Simulation summary

With r2SCAN+rVV10, we obtain for a neutral O-site vacancy (V_O) in orthorhombic SrScPO in Pmc21, no. 26 (periodic cell with 32 atoms) a calculated widest gap near the Fermi level of 0.740 eV and a calculated gap between filled and empty levels of 0.716 eV.

Calculations on trigonal K3NaMo2O8 (potassium sodium molybdenum oxide) in P-3m1, no. 164 with HSE06 yield a calculated widest gap near the Fermi level of 6.257 eV and a calculated gap between filled and empty levels of 6.257 eV.

With HSE06+D3(BJ), we obtain for a substitutional As impurity at the S site (As_S) (site 2 of 2) in orthorhombic SeS in P212121, no. 19 (site fraction 1/16) a calculated widest gap near the Fermi level of 0.928 eV, a calculated gap between filled and empty levels of 0.859 eV, a net spin moment of the cell of 1 μB and a largest spin moment on one atom of 0.282 μB.

With HSE06, we obtain for a neutral Cd-site vacancy (V_Cd) (next to 3 S and 1 Te) in orthorhombic ordered CdS0.5Te0.5 in Pmn21, no. 31 (periodic cell with 32 atoms) a calculated widest gap near the Fermi level of 1.421 eV and a calculated gap between filled and empty levels of 0.000 eV.

Calculations on a substitutional P impurity at the N site (P_N) (4-fold site) in orthorhombic LaTaN2O in Pmc21, no. 26 (site fraction 1/16) with GW (G₀W₀@r2SCAN) yield a calculated widest gap near the Fermi level of 1.495 eV and a calculated gap between filled and empty levels of 1.495 eV. In experiments on undoped LaTaN2O (perovskite), the optical gap is 2.0 eV (powder, from absorption onset wavelength, diffuse reflectance).

With HSE06, we obtain for Na substituting for Zn in ilmenite-type ZnSiO3 in R-3 (1 in 8) a calculated widest gap near the Fermi level of 5.785 eV, a calculated gap between filled and empty levels of 0.104 eV, a net spin moment of the cell of 1 μB and a largest spin moment on one atom of 0.118 μB.

With r2SCAN0, we obtain for a neutral I-site vacancy (V_I) (5-fold site) in triclinic Li2SnI4 (lithium tin iodide) in P-1, no. 2 (periodic cell with 35 atoms) (remark: doubtful) a calculated widest gap near the Fermi level of 1.900 eV.

With DD-r2SCANH, we obtain for a neutral Na-on-Mg antisite in NaMgIrH6 in F-43m (36-atom cell) a calculated widest gap near the Fermi level of 3.875 eV, a calculated gap between filled and empty levels of 0.000 eV, a net spin moment of the cell of 1 μB and a largest spin moment on one atom of 0.086 μB.

Calculations on ZnGa2O4 spinel with AK13 yield a calculated widest gap near the Fermi level of 3.794 eV and a calculated gap between filled and empty levels of 3.794 eV.

With B3LYP, we obtain for a substitutional Se impurity at the O site (Se_O) (4-fold site) in antiferrodistortive SrTiO3 (site fraction 1/24) a calculated widest gap near the Fermi level of 3.215 eV and a calculated gap between filled and empty levels of 3.215 eV. In experiments on undoped SrTiO3 (perovskite, I4/mcm), the band gap is 3.22 eV (single crystal, 8 K, photoluminescence).

With HSE06+D3(BJ), we obtain for Sb substituting for Os in OsCl4 in Cmmm (1 in 6) (remark: doubtful: the moment doesn't fit the electron count, so bands are partly filled on this k-mesh) a calculated widest gap near the Fermi level of 0.812 eV, a calculated gap between filled and empty levels of 0.000 eV, a net spin moment of the cell of 2 μB and a largest spin moment on one atom of 1.285 μB.

Calculations on a substitutional Ga impurity at the Cd site (Ga_Cd) in tetragonal Cs3CdH5 (cesium cadmium hydride) in I4/mcm, no. 140 (site fraction 1/4) with TASK yield a calculated widest gap near the Fermi level of 4.310 eV and a calculated gap between filled and empty levels of 0.000 eV.

With r2SCAN+D4, we obtain for a neutral S-site vacancy (V_S) (next to 1 Bi, 2 In and 1 Zn) in orthorhombic ZnBiInS4 (zinc bismuth indium sulfide) in Imma, no. 74 (periodic cell with 28 atoms) a calculated widest gap near the Fermi level of 1.379 eV and a calculated gap between filled and empty levels of 1.379 eV.

Calculations on a substitutional Li impurity at the S site (Li_S) in rhombohedral GaS (gallium sulfide) in R-3m, no. 166 (site fraction 1/14) with r2SCAN0 yield a calculated widest gap near the Fermi level of 1.583 eV and a calculated gap between filled and empty levels of 0.000 eV. In the lab, GaS (3-layer polytype, R-3m) shows a band gap of 2.55 eV (film, room-temperature photoluminescence).

Calculations on a substitutional Zr impurity at the Zn site (Zr_Zn) in rhombohedral InGaZnO4 (indium gallium zinc oxide) in R3m, no. 160 (site fraction 1/7) with HSE06 yield a calculated widest gap near the Fermi level of 2.717 eV and a calculated gap between filled and empty levels of 0.000 eV. In experiments on undoped InGaZnO4 (R-3m), the band gap is 3.5 eV (single crystal).

Calculations on a substitutional C impurity at the O site (C_O) in low cristobalite (SiO2) (with 12.5% carbon) with rMS-RPBEl yield a calculated widest gap near the Fermi level of 2.523 eV and a calculated gap between filled and empty levels of 2.523 eV. Measurements on undoped SiO2 (phase not stated) find a band gap of 9.0 eV (indirect).

With PBEsol, we obtain for Ga substituting for Al in rhombohedral BiAlO3 in R3c (1 in 8) a calculated widest gap near the Fermi level of 2.828 eV and a calculated gap between filled and empty levels of 2.828 eV.

With PBEsol, we obtain for a neutral O interstitial in NaAuSe2 in P21/c (32-atom cell) a calculated widest gap near the Fermi level of 0.862 eV and a calculated gap between filled and empty levels of 0.862 eV.

Calculations on hexagonal K2AgCuTe2 (potassium silver copper telluride) in P-6m2, no. 187 with LAK yield a calculated widest gap near the Fermi level of 0.954 eV and a calculated gap between filled and empty levels of 0.954 eV.

Calculations on a neutral Te-site vacancy (V_Te) in rhombohedral K3NbSeTe3 in R3m, no. 160 (periodic cell with 32 atoms) with GW (G₀W₀@r2SCAN) yield a calculated widest gap near the Fermi level of 1.076 eV.

Calculations on a neutral S interstitial in CrSCl in Pmmn (24-atom cell) with HSE06 yield a calculated widest gap near the Fermi level of 1.744 eV, a calculated gap between filled and empty levels of 1.744 eV, a net spin moment of the cell of 24 μB and a largest spin moment on one atom of 2.936 μB.

Calculations on a substitutional Ba impurity at the Rb site (Ba_Rb) in cubic ordered Rb0.5K0.5Cl in Fm-3m, no. 225 (site fraction 1/8) with HSE06 yield a calculated widest gap near the Fermi level of 6.122 eV and a calculated gap between filled and empty levels of 0.000 eV.

Calculations on a substitutional Pb impurity at the Sr site (Pb_Sr) (6-fold site) in monoclinic Sr2MoO5 (strontium molybdenum oxide) in C2/m, no. 12 (site fraction 1/8) with r2SCAN yield a calculated widest gap near the Fermi level of 2.981 eV and a calculated gap between filled and empty levels of 2.981 eV.

With r2SCAN, we obtain for cubic NaBaIrH6 (sodium barium iridium hydride) in F-43m, no. 216 a calculated widest gap near the Fermi level of 3.541 eV and a calculated gap between filled and empty levels of 3.541 eV.